At the DFT-PBE level, a film with its surfaces parallel to the (001) planes of SbY (about 9 Å thick, with La for the outermost Y) shows a mean nearest-neighbour distance of 3.103 angstrom, a vertical distance between the top and bottom atoms of 6.440 angstrom and a substituent–host nearest-neighbor distance in the film of 3.103 angstrom.
According to DFT-PBEsol, TaTe4 (P4/mcc, no. 124) has a calculated density of 8.053 g cm⁻³, a mean nearest-neighbour distance of 2.861 angstrom, a lattice parameter a of 6.488 angstrom, a c-axis length of 6.773 angstrom and an average distance from Ta to its 8 nearest neighbors of 2.861 angstrom. In experiments on it, a = 6.51, c = 6.81 Å (powder X-ray diffraction).
According to DFT-PBE, C3Si2Ti (P6_3mc, no. 186) has a GH of 89.81 GPa, an isotropic Young's modulus in the Voigt–Reuss–Hill (VRH) scheme of 232.6 GPa, an elastic stiffness constant C11 of 374.2 GPa and an elastic stiffness constant C12 of 105.4 GPa.
According to PET-MAD-S 1.6 (machine-learned potential), an epsilon-FeSi-type NiSi(001) slab (4.5 Å film) has a surface energy of 1.1 J m-2.
According to HSEsol, a BaH4Sr(101) slab (P4/mmm, no. 123) (7.1 Å film) has a calculated Eg of 2.7 eV.
At the PBE+D3(BJ) level, a neutral S vacancy (next to 3 Ti) in TiMoS2Se2 (P3m1) (24-atom cell) shows an electronic density of states near the Fermi level (within about 0.4 eV) of 0.288 states/eV per atom.
According to DFT (LDA), a CuPt-ordered AsIn2Sb(11-20) slab (6.7 Å film) (remark: doubtful: it includes the strain energy of another functional's geometry) has a surface energy of 0.6 J m-2.
At the DFT (LDA) level, a SiZr2(100) slab (I4/mcm, no. 140) (6.6 Å film) shows an electronic density of states near the Fermi level (within about 0.2 eV) of 0.896 states/eV per atom.